| Crystal | Symmetry | Case | Method | Remark | Result | measured |
|---|---|---|---|---|---|---|
| cotunnite-type magnesium hydride | - | - | PET-OMAD-S (machine-learned potential) | - | relative energy vs. the Pbcn polymorph 62.42 meV atom⁻¹ | - |
| ordered Sn₀.₅Ge₀.₅S | R3̄m | - | PET-MAD-S 1.6 (machine-learned potential) | - | mean atomic volume 22 Å³/atom | - |
| NbHfSe₂Te₂ | - | atomically thin sheet | rVV10 | doubtful | vacuum work function 4.6 eV | - |
| FeBi₂YO₆ | R3 | on the lattice of LaBi2FeO6 | rSCAN | - | largest atomic spin magnetic moment 4.086 Bohr magnetons | - |
| vacancy-ordered double perovskite Rb2SnBr6 | Fm-3m | at 3 GPa | LAK | - | mean atomic volume 30 Å³/atom | - |
| GaIn₂N₃ | Cm | -2.4% uniaxial strain along [001] | PET-MAD-S 1.6+D3(BJ) (machine-learned potential) | - | mean atomic volume 14 Å³/atom | - |
| Mo3W5N8 | Cm | - | revPBE | doubtful: it includes the strain energy of another functional's geometry | formation energy -0.1 eV/atom | - |
| AgNa₅Te₃ | P6̄2m | - | PBE | - | calculated bandgap 0.7 eV | - |
| Ti₅C₂N₃ | R3̄m | -1% biaxial strain in the (0001) plane | PBEsol | - | strain perpendicular to the (0001) plane 0.588 % | - |
| magnesium silicon nitride | P3m1 | - | PBE | - | static k value 10 | MgSiN2 (Pna21): static permittivity = 9.5 (powder) |
| ordered In₀.₅Al₁.₅O₃ | R3 | +1.5% biaxial strain in the (10-10) plane | TPSS | doubtful | hole eff. mass (directional harmonic avg.) 1.701 m_0 | - |
| Co₅Y | P6/mmm | +1.5% biaxial strain in the (0001) plane | PBEsol | - | electronic density of states near the Fermi level (within about 0.2 eV) 1.539 states/eV per atom; degree of spin polarisation around E_F -80.21 %; largest atomic spin magnetic moment 1.588 Bohr magnetons; total energy per atom referenced to zero strain 4.521 meV atom⁻¹; ⟨σ_∥⟩ (tension positive) 3.528 GPa | unstrained Co5Y (P6/mmm): ordered moment = 1.72 μB (for Co, polarized neutron diffraction) |
| HfTi₂CN₂ | C2/m | - | BLYP | doubtful: it includes the strain energy of another functional's geometry | formation energy -1.4 eV/atom | - |
| ordered Al₀.₅Ga₁.₅O₃ | Cm | -1% biaxial strain in the (010) plane | PBE0@PBE | - | calculated lowest direct bandgap 5.329 eV | Al0.5Ga1.5O3 (alloy, monoclinic beta, C2/m): band gap = 5.15 eV (film, XPS energy loss onset) |
| ordered GeS₀.₅Se₀.₅ | - | atomically thin sheet | revPBE | doubtful: it relaxed to a cell whose proportions differ from the given one's by over 8% | calculated lowest direct bandgap 1.981 eV | - |
| hcp Sc | P63/mmc | - | r2SCAN | - | mean atomic volume 25 Å³/atom | volume = 24.81 Å³/atom (diffraction) |